Computed values

Calculations on La6Sn3O2 (I4/mmm) (+2.4% (001) biaxial strain) with MACE-MPA-0 (machine-learned potential) yield a cell volume per atom of 30.2 Å^3/atom.

Calculations on tantalum nitride (P6_3/mmc) with PBEsol yield a cell volume per atom of 10.6 Å^3/atom. As measured, TaN (P6/mmm) has a volume of 11.31 Å³/atom (diffraction).

Calculations on CaMgHg2Al2 (P-3m1) with PBEsol yield a cell volume per atom of 21.3 Å^3/atom.

Calculations on V2Mo3 (R-3m) with MACE-MPA-0 (machine-learned potential) yield a cell volume per atom of 14.8 Å^3/atom.

With SevenNet-l3i5 (machine-learned potential), we obtain for CaBi2TiO6 (R3) (at 4 GPa) a cell volume per atom of 13.9 Å^3/atom.

With PET-OMAD-S (machine-learned potential), we obtain for In4BiS3 (I4/mmm) (under an applied pressure of 6 GPa) a cell volume per atom of 22.0 Å^3/atom.

Calculations on L21 Ni2CuSn (under uniaxial strain of +2% in the [110] direction) with r²SCAN+SOC yield a cell volume per atom of 13.0 Å^3/atom. Experimentally, unstrained Ni2CuSn (Fm-3m) has a volume of 13.05 Å³/atom (diffraction).

With r2SCAN, we obtain for SnHg2ZnTe4 (P-4m2) a cell volume per atom of 35.9 Å^3/atom.

Calculations on Nb4Ga2BC (P312) with r2SCAN yield a cell volume per atom of 14.8 Å^3/atom.

Calculations on BaIrGa2 (R-3m) with SevenNet-0 (machine-learned potential) yield a cell volume per atom of 23.8 Å^3/atom.

Calculations on ScZr3Cu4 (I4/mmm) (ordered, space group I4/mmm, 50% unlike pairs) with r2SCAN yield a cell volume per atom of 17.2 Å^3/atom.

With PBEsol, we obtain for Ta4MoRuC2N4 (Cm) a cell volume per atom of 11.2 Å^3/atom.

Calculations on CuRh2Se4 (Fd-3m) with PBEsol yield a cell volume per atom of 19.1 Å^3/atom.

With r2SCAN, we obtain for MnIr4CuGa2 (P4/mmm) a cell volume per atom of 13.6 Å^3/atom.

Calculations on Pb6S5Se (C2/m) (-0.8% uniaxial strain along [100]) with PBEsol yield a cell volume per atom of 26.1 Å^3/atom.

With PBEsol, we obtain for CsPdO6Br (P312) (+1.5% (11-20) biaxial strain) a cell volume per atom of 16.7 Å^3/atom.